First-principles data

AlGaNP (No. 25) by GGA-PBE => cell parameter a 3.510 Å, length of lattice vector b 3.573 Å, c lattice constant 4.947 Å
Sb4SeTe5 (Cm) by GLLB-SC => directionally averaged hole effective mass (harmonic mean) 0.241 mₑ
Ta2NbN3, (10-10) film, about 14 Å thick (on the ordered crystal's own axes) by DFT-LDA => work function Φ 4.91 eV
zinc-blende InP (F-43m) by PET-MAD-S 1.6 (machine-learned potential) => mean atomic volume 25.7 A^3/atom [experiment: volume = 25.03 Å³/atom (diffraction)]
rutile-type iridium oxide by GGA-PBEsol => cell parameter a 4.485 Å, c lattice constant 3.165 Å, ρ_calc 11.70 g cm⁻³, average nearest-neighbor distance 1.959 Å, shortest interatomic distance 1.959 Å [experiment: a = 4.49, c = 3.14 Å (rutile), density = 11.7 g/cm³]
SnSi5C6 (C2), neutral C-on-Si antisite (site 1 of 3), 36-atom cell, from the pure elements by PET-OMat-S (machine-learned potential) => formation energy E_f 3.89 eV
FeMgCaH6 (No. 216), Al dopant on a Fe site, 1 out of 4 by r2SCAN meta-GGA (remark: doubtful) => net μ_spin per cell 0.925 μ_B
ThCoSn (P-62m), Ga substituting for Sn, 1 in 9 by r2SCAN meta-GGA => DOS within ~0.4 eV of E_F 0.450 states/eV per atom